Q: What does rev-vdW-DF2 give for the (11-20) surface plane of ordered InP0.5As0.5 [R3m] (10.6 Å slab)?
A: The calculated lowest direct band-gap energy E_dir is 0.748 eV.

Q: What does BLYP give for PtCoNi6 [P4/mmm]?
A: The net spin moment is 0.72 μB per atom.

Experimentally, Si3N4 (P31c) has an optical gap of 5.6 eV (powder, diffuse reflectance edge).
Q: What does PBE0@PBE give for alpha-Si3N4 [P31c]?
A: The calculated widest DOS gap near the Fermi level E_F is 6.802 eV and the calculated E_gap (HOMO-LUMO) is 6.802 eV.

Task: estimate the PET-OMat-S (machine-learned potential) result for a neutral vacant Se site (next to 2 Sn and 1 Zr) in ZrSnS2Se2 [Pm] (pure-element reservoirs, 24-atom supercell) (remark: doubtful: it includes the strain energy of another functional's geometry).
Answer: E_f 0.76 eV

Task: estimate the PET-OMat-S (machine-learned potential) result for CoCu [P-6m2].
Answer: bulk modulus K 171 GPa

Q: What does DFT-LDA give for the (0 0 1) surface plane of baddeleyite-type TaNO (10.1 Å slab)?
A: The surface energy σ is 2.15 J/m2.

Q: What does WC give for a neutral vacant H site in fluorite-type NbH2 (calculated in a cell of 48 atoms)?
A: The near-Fermi-level density of states (DOS, window half-width ≈ 0.4 eV) is 0.350 states/eV per atom.

Q: What does DFT (PBEsol) give for a (110) thin film of NaBi (~14 Å thick ({100} of the parent cubic lattice), outermost Na replaced by Li)?
A: The nearest-neighbor distance averaged over all atoms is 3.183 Å, the height difference Δz between the highest and lowest atoms is 11.78 Å and the nearest-neighbor distance between a substituted site and the rest of the film is 3.075 Å.

Task: estimate the r2SCAN meta-GGA result for In4Ga4AsP7 [Pm].
Answer: electron effective mass m* 0.09 m0

Task: estimate the DFT (PBEsol) result for Mg2AlInP2O10 [P21].
Answer: Γ-point frequency of the computational cell's topmost phonon branch 1114 cm⁻¹

Task: estimate the DFT (PBE) result for the (1 1 0) surface plane of hafnon (HfSiO4) (9.4 Å slab).
Answer: surface energy σ 1.19 J/m2

Q: What does DFT (PBEsol) give for S substituting for As (4-fold site) in Zn4ZrSb2As2 [P4/mmm] (12.5% S) (remark: doubtful: the k-mesh, or the interpolation on it, may be too coarse)?
A: The cell length a is 3.922 Å, the unit-cell parameter c is 12.67 Å, the average distance from the impurity site to the 4 nearest atoms is 2.751 Å and the volume change per atom is -0.508 %.

Q: What does r2SCAN meta-GGA give for the (0001) surface of Mn3Ir [P63/mmc] (8.1 Å film) (remark: doubtful)?
A: The near-Fermi-level density of states (DOS, window half-width ≈ 0.2 eV) is 1.145 states/eV per atom.

Q: What does r2SCAN meta-GGA give for the (10-10) surface of WMo2 [P-3m1] (11.5 Å film) (remark: doubtful: it includes the strain energy of another functional's geometry)?
A: The surface energy σ is 3.27 J/m2.

Task: estimate the PET-OMat-S (machine-learned potential) result for Al6AsP3Sb2 [C2].
Answer: volume 24.1 A^3/atom

Q: What does PBE+D3 give for the (1 1 1) surface plane of Li2O [Fm-3m] (5.3 Å slab) (remark: doubtful: it includes the strain energy of another functional's geometry)?
A: The surface energy σ is 1.03 J/m2.

Q: What does DFT (PBEsol) give for the (110) surface of CoCuAl [F-43m] (9.7 Å film)?
A: The net spin moment is 0.11 μB per atom.

Q: What does DFT (PBE) give for BaSrZr2O6 [I-42m] (remark: doubtful)?
A: The reciprocal of the direction-averaged inverse hole effective mass is 1.961 m0.

Task: estimate the r2SCAN meta-GGA result for cubic SrNbO3.
Answer: ν_VRH 0.296, v_L (polycrystal) 7.334 km/s, transverse wave speed c_T in a polycrystalline solid 3.949 km/s and elastic-constant Debye temperature T_D 555.9 K

When MoS2 (2H monolayer, P63/mmc) is measured, the ionisation energy is 6.02 eV (monolayer, UPS).
Q: What does r²SCAN+rVV10 give for a sheet of 3R-MoS2 [R3m] (2 layers) (remark: doubtful)?
A: The ionisation energy is 5.62 eV.

Task: estimate the DFT (PBE) result for a (110) thin film of BP (~10 Å thick, outermost P replaced by Sb).
Answer: WF 3.81 eV

Task: estimate the DFT (PBEsol) result for the (11-20) surface of RhCo [P-6m2] (9.2 Å film).
Answer: net spin moment 1.33 μB per atom

Task: estimate the DFT (PBEsol) result for the (10-10) surface of C14 ZrMn2 [P63/mmc] (4.2 Å film).
Answer: net spin moment 1.00 μB per atom

Task: estimate the MACE-MPA-0 (machine-learned potential) result for Co3Ni2Si10 [C2/m].
Answer: bulk modulus K 189 GPa

Task: estimate the DFT (PBE) result for Sc9AlIn2N12 [C2/m] (remark: doubtful: it includes the strain energy of another functional's geometry).
Answer: enthalpy of formation -1.66 eV/atom

Task: estimate the PET-OMat-S (machine-learned potential) result for a neutral Fe-on-Sb antisite in filled skutterudite LaFe4Sb12 (pure-element reservoirs, 34-atom supercell).
Answer: E_f 2.38 eV

Q: What does DFT (PBEsol) give for a neutral vacant Cu site in Cu3Au-type Cu3Pt (calculated in a cell of 32 atoms)?
A: The near-Fermi-level density of states (DOS, window half-width ≈ 0.4 eV) is 0.443 states/eV per atom.

Task: estimate the DFT (PBEsol) result for substitutional Bi on the W site in TiW2CN2 [P-6m2] (on 1 of 8 sublattice sites).
Answer: near-Fermi-level density of states (DOS, window half-width ≈ 0.4 eV) 0.336 states/eV per atom

Q: What does DFT-LDA give for β-LiAl [Fd-3m]?
A: The near-Fermi-level density of states (DOS, window half-width ≈ 0.4 eV) is 0.183 states/eV per atom.

Q: What does revPBE give for Ti3VC2N2 [R3m] (remark: doubtful: it includes the strain energy of another functional's geometry)?
A: The enthalpy of formation is -1.07 eV/atom.

Task: estimate the PBEsol+D3(BJ) result for the (1 0 0) surface plane of ordered Cd0.5Zn0.5O [Pmn2_1] (5.1 Å slab).
Answer: electron affinity 4.57 eV

Task: estimate the revTPSS result for BaSrZnTeO6 [F-43m].
Answer: electron effective mass m* 0.21 m0